Computed values

1. PtNi₄Se₈ (C2/m, monoclinic): r2SCAN cell volume per atom 19 A^3/atom
2. AgNbHf₂ (P4/mmm, tetragonal): r2SCAN cell volume per atom 20 A^3/atom
3. Rh₂CsAs₂ (I4/mmm, tetragonal): r2SCAN cell volume per atom 24 A^3/atom
4. IrCoCrMo (Pmmm, orthorhombic): r2SCAN cell volume per atom 13 A^3/atom
5. Ga₆RhCoBa₂ (R3̄m, rhombohedral): r2SCAN cell volume per atom 21 A^3/atom
6. ScFe₂I₈ (C2/m, monoclinic): r²SCAN+U+rVV10 cell volume per atom 38 A^3/atom
7. Cu₂MgSr (P6₃/mmc, hexagonal): r2SCAN cell volume per atom 23 A^3/atom
8. AlIr₂HfSr (I4̄m2, tetragonal): r2SCAN cell volume per atom 21 A^3/atom
9. Ga₄MnMgSe₈ (C2, monoclinic): r²SCAN+rVV10 cell volume per atom 25 A^3/atom
10. Ti₂PS₂ (R3̄m, rhombohedral): r²SCAN+rVV10 cell volume per atom 18 A^3/atom
11. USmO₄ (R3̄m, rhombohedral): r²SCAN+U cell volume per atom 13 A^3/atom
12. Ni₁₀HfLa (Pmmm, orthorhombic): r2SCAN cell volume per atom 13 A^3/atom
13. C₁₂H₂₀AuF₆N₄Sb (P1̄, triclinic): r²SCAN+rVV10 cell volume per atom 10 A^3/atom [expt.: volume = 10.53 Å³/atom (200 K, diffraction)]
14. La6CoRuSn2 (I4/mmm): r2SCAN cell volume per atom 31 A^3/atom
15. ZnIrNiTi (I4̄m2, tetragonal): r2SCAN cell volume per atom 13 A^3/atom
16. CoVSrP₂ (I4̄m2, tetragonal): r2SCAN cell volume per atom 18 A^3/atom